Computed values

Within DFT (PBEsol), BaCuZnGe$_2$ (space group I$\bar{4}$m2) (remark: without LO-TO splitting) is found to have a highest phonon wavenumber at q = 0 (without LO–TO splitting) of 198 1/cm. Within PET-OMat-S (machine-learned potential), Ti3Rh6MnFe2 (space group C2/m) (remark: not the ground state; without LO-TO splitting) is found to have a highest phonon wavenumber at q = 0 (without LO–TO splitting) of 263 1/cm. Hf$_3$Zr$_3$CoSb$_2$ (space group P$\bar{6}$2m) was studied in DFT (PBEsol) (remark: without LO-TO splitting), where its highest phonon wavenumber at q = 0 (without LO–TO splitting) equals 212 1/cm. Within MACE-MPA-0 (machine-learned potential), Zr2AlB (space group R-3m) (remark: without LO-TO splitting) is found to have a highest phonon wavenumber at q = 0 (without LO–TO splitting) of 433 1/cm. Ag$_{12}$Sn$_3$Au (space group Fmm2) was studied in PET-MAD-S 1.6 (machine-learned potential) (remark: without LO-TO splitting), where its highest phonon wavenumber at q = 0 (without LO–TO splitting) equals 151 1/cm. Cd$_6$S$_2$SeTe$_3$ (space group Cm) was studied in AM05 (remark: without LO-TO splitting), where its highest phonon wavenumber at q = 0 (without LO–TO splitting) equals 266 1/cm. Within DFT (PBEsol), InAsO$_4$ (space group C222$_1$) (remark: doubtful: it relaxed to a cell whose proportions differ from the given one's by over 8%; without LO-TO splitting) is found to have a highest phonon wavenumber at q = 0 (without LO–TO splitting) of 861 1/cm. NiO$_2$F (space group C222$_1$) was studied in DFT (PBEsol) (remark: without LO-TO splitting), where its highest phonon wavenumber at q = 0 (without LO–TO splitting) equals 1075 1/cm. Within SevenNet-0+D3(BJ) (machine-learned potential), TiP$_2$O$_6$F$_2$ (space group P$\bar{3}$m1) (remark: without LO-TO splitting) is found to have a highest phonon wavenumber at q = 0 (without LO–TO splitting) of 1098 1/cm. Within PET-MAD-S 1.6 (machine-learned potential), Ga6NP4As (space group P3m1) (remark: without LO-TO splitting) is found to have a highest phonon wavenumber at q = 0 (without LO–TO splitting) of 603 1/cm. rhombohedral S (space group R-3) was studied in PET-OMAD-S+D3(BJ) (machine-learned potential) (remark: without LO-TO splitting), where its highest phonon wavenumber at q = 0 (without LO–TO splitting) equals 447 1/cm. Experiment gives it a highest zone-centre phonon of 471 cm⁻¹ (183 K, Raman). Within PET-OMAD-S (machine-learned potential), Rb$_3$K$_2$HgSb$_2$ (space group R$\bar{3}$m) (remark: without LO-TO splitting) is found to have a highest phonon wavenumber at q = 0 (without LO–TO splitting) of 149 1/cm.